AgBiTe2 [R-3m], starting from the P-3m1 structure
functional: DFT-r2SCAN
mean atomic volume: 29.6 Å³ per atom
experiment: AgBiTe2 (P-3m1): volume = 29.89 Å³/atom (diffraction)

Nb3Cr2 [P4/mmm], constrained to the W3Cr2 lattice
functional: mBEEF
average DOS within approximately ±0.2 eV of the Fermi level: 0.768 states/eV per atom

Y4LuP5 [I4/m], (001)-plane biaxial strain: +1%
functional: DFT-PBEsol
mean atomic volume: 22.0 Å³ per atom

TiIrGe [P-6m2]
functional: DFT-PBEsol
mean atomic volume: 14.7 Å³ per atom

Ba3SSe2 [Immm], under +1.5% shear between [001] and [100]
functional: rev-vdW-DF2
calculated minimum direct band gap: 2.135 eV

BaAgPS4 [I-4]
functional: MGGAC
optical absorption threshold at 10 per micron: 3.938 eV
reflectance at 589 nm: 13.02 %
optical constant n at 589 nm: 2.129
k at 589 nm: 0.000
optical constant n at 193 nm: 1.974
k at 193 nm: 1.090

K3AuSn4 [Pmmn], external pressure of 2 GPa
functional: vdW-DF2
calculated minimum direct band gap: 0.535 eV

CdZn2SeTe2 [P3m1]
functional: TPSSh
calculated minimum direct band gap: 0.906 eV

CsPbSb [P63mc]
functional: DFT-r2SCAN
volumetric mass density: 5.828 g/cm^3
mean nearest-neighbour distance: 3.275 Å
unit-cell parameter a: 4.660 Å
c lattice constant: 13.99 Å
⟨d_NN⟩ (Pb site, 3-fold coordination): 3.033 Å

FeNi5As [P4/mmm]
functional: PET-OMat-S (machine-learned potential)
E_form: -0.11 eV/atom

Ba2FeF6 [I4/mmm], NM calculation
functional: DFT-r2SCAN
remark: doubtful
c lattice constant: 16.23 Å

VRuNiPt [Pmmm]
functional: DFT-r2SCAN
mean atomic volume: 13.0 Å³ per atom

In2Ga3As3Sb2 [R3m], uniaxial [0001] strain of +0.75%
functional: DFT-r2SCAN
strain energy: 0.483 meV/atom
longitudinal stress in uniaxial tension (+) or compression (−): 0.788 GPa

LuHI2 [P63/mmc], +1.6% uniaxial strain along [11-20]
functional: HSE06+D3
calculated energy band gap: 3.77 eV

C31H19N3 [Cc], (001)-plane biaxial strain: -1%
functional: CAM-B3LYP
calculated minimum direct band gap: 6.003 eV

8H-SiC [P63mc], (11-20)-plane biaxial strain: -1.6%
functional: CHGNet 0.3.0 (machine-learned potential)
mean atomic volume: 10.4 Å³ per atom
experiment: unstrained SiC (8-layer polytype, P63mc): volume = 10.34 Å³/atom (diffraction)

Cd5ZnS2Te4 [Cm], biaxially strained by +3% in the (001) plane, cell otherwise fixed
functional: MN15
calculated minimum direct band gap: 2.044 eV

Mg2AuAlTe4 [I-42m]
functional: DFT-PBEsol
compression modulus: 45 GPa

Ru3Si2B2 [Cmmm]
functional: DFT-HSE06
mean atomic volume: 10.7 Å³ per atom

PtNi2Ge [I-4m2]
functional: MACE-MPA-0 (machine-learned potential)
mean atomic volume: 12.8 Å³ per atom

SnTe2 [P63mc]
functional: rev-vdW-DF2
remark: doubtful
average DOS within approximately ±0.2 eV of the Fermi level: 0.586 states/eV per atom

WReSeS3, sheet, uniaxial Δa/a_0 = -2%, with a the shortest lattice vector
functional: DFT (LDA)
remark: doubtful
electron work function: 4.49 eV

HfTi3CrC5 [R3m], (0001)-plane biaxial strain: -0.75%
functional: DFT-PBEsol
average DOS within approximately ±0.2 eV of the Fermi level: 0.282 states/eV per atom
strain energy: 2.055 meV/atom
avg. in-plane stress (+ = tension): -4.211 GPa

MgBi2O6 [Cmmm]
functional: DFT-PBEsol
mean atomic volume: 13.0 Å³ per atom